Simulation summary

At the MACE-MPA-0 (machine-learned potential) level, Hf4AuAgAl6 [C2/m] shows a volume of 17.6 A^3/atom.
According to PBE+D3(BJ), NbVS2Se2 [P3m1] (at 1.5 GPa) has a volume of 18.4 A^3/atom.
At the PW91 level, KLiO [F-43m] shows a volume of 16.7 A^3/atom.
According to SevenNet-l3i5 (machine-learned potential), La2V2O9 [C2/m] (at 7.5 GPa) has a volume of 12.8 A^3/atom.
At the r²SCAN level, ordered Sn0.375Si0.125Ge0.5 [Cm] (-1% biaxial strain in the (001) plane) shows a volume of 26.5 A^3/atom.
In the lab, unstrained SiC (P63mc) shows a volume of 10.34 Å³/atom (diffraction). At the PBEsol level, 2H-silicon carbide (-0.75% biaxial strain in the (10-10) plane) shows a volume of 10.2 A^3/atom.
At the PBE level, TaNb2B2 [P4/mbm] (+4.5% biaxial strain in the (001) plane) shows a volume of 13.5 A^3/atom.
At the PBEsol level, W2GeSi3 [Amm2] (+0.8% biaxial strain in the (001) plane) shows a volume of 13.9 A^3/atom.
According to RPBE, CuMgSe2 [R3m] (+1% uniaxial strain along [0001]) has a volume of 25.8 A^3/atom.
At the MEAM (force field) level, Fe4Co [Fmmm] shows a volume of 11.6 A^3/atom.
At the SevenNet-0 (machine-learned potential) level, Co3IrSiGe [Pm] shows a volume of 12.1 A^3/atom.
According to LDA, Al3As2P [P3m1] has a volume of 21.6 A^3/atom.
Experiment gives unstrained ZnS (P63mc) a volume of 19.81 Å³/atom (diffraction). According to WC, wurtzite zinc sulfide (-1.6% biaxial strain in the (0001) plane) has a volume of 19.3 A^3/atom.
According to PBE, Ni2Pt2GeSi3 [Pm] has a volume of 14.3 A^3/atom.
At the MACE-MPA-0+D3(BJ) (machine-learned potential) level, ordered CoGe0.5Si0.5 [P2_1] (+1.5% uniaxial strain along [100]) shows a volume of 11.3 A^3/atom.
According to PBE, MnCu3 [Pm-3m] (remark: not the ground state) has a volume of 12.8 A^3/atom.